DFT results

compound  space group  system  experiment  method  remark  volume [Å³ per atom]
orthorhombic Ti2VSn  Cmcm, #63  -  -  MACE-MPA-0 (machine-learned potential)  -  16.9
tetragonal TiGeO4  I-4, #82  -  -  r²SCAN  -  20.5
tetragonal ZrNi4S4  I-42m, #121  -  -  MS1  -  16.7
tetragonal Cu5FCl4  I4/mmm, #139  -  -  GFN1-xTB (tight binding)  -  16.9
Na3LiSe4  Amm2  -  -  HSE06  -  29.6
orthorhombic MoW2Al6  C222, #21  -  -  EAM (force field)  -  16.5
Ca2TaZrO6  R3  -  -  r²SCAN  -  12.8
tetragonal CaAg2Si2  I4/mmm, #139  -  -  r²SCAN  -  19.0
orthorhombic Sc4Bi3Se  Cmmm, #65  -  -  PBEsol  -  24.6
monoclinic ordered CdSe0.125S0.375Te0.5  Pm, #6  at 4 GPa  -  PBEsol  -  27.7
orthorhombic Ag2CdSnS2Se2  Aem2, #39  -  -  r²SCAN  -  26.5
CsKPH5  Cm  -  -  PET-MAD-S 1.6 (machine-learned potential)  -  19.6
trigonal Ca3Cu2Zn2P4  P-3m1, #164  -  volume 18.71 Å³/atom (diffraction)  PET-OMAD-S (machine-learned potential)  -  18.1
hexagonal MgZrTe2  P63/mmc, #194  at 1 GPa  -  PBEsol  -  24.2
monoclinic HfZr2PdNi3Sb4  Pm, #6  +1.6% biaxial strain in the (001) plane  -  PBEsol  -  19.2
trigonal LiIrS2  P-3m1, #164  -  -  MACE-MPA-0+D3(BJ) (machine-learned potential)  -  15.5
tetragonal Nb5W4Co  P4/mmm, #123  -  -  PBEsol  not the ground state; doubtful  16.0
rhombohedral graphite (C)  -  -1.2% uniaxial strain along [1-100]  unstrained C (R-3m): volume 8.74 Å³/atom (diffraction)  rev-vdW-DF2  doubtful: the cells may differ in a second way, such as a distortion that only some of them made, so their differences needn't come from the stated change  8.7
cubic CsGaCl3  Pm-3m, #221  started as P1  -  r²SCAN  -  27.2
Co2Ag3Al2  C2/m  -2.4% biaxial strain in the (001) plane  -  MACE-MPA-0 (machine-learned potential)  -  14.6
delta-WN  -  +1.5% uniaxial strain along [0001]  unstrained WN (P-6m2): volume 10.23 Å³/atom (diffraction)  optB88-vdW  -  10.4
rhombohedral Ni2PdIn4  R-3m, #166  -  -  HSE06  -  19.3
tetragonal CrNi6Sb  P4/mmm, #123  +1.6% uniaxial strain along [110]  -  MACE-MPA-0 (machine-learned potential)  -  12.2
pyrochlore In2Ge2O7  -  -0.75% biaxial strain in the (111) plane  unstrained In2Ge2O7 (C2/m): volume 12.73 Å³/atom (300 K, diffraction)  r²SCAN  -  10.5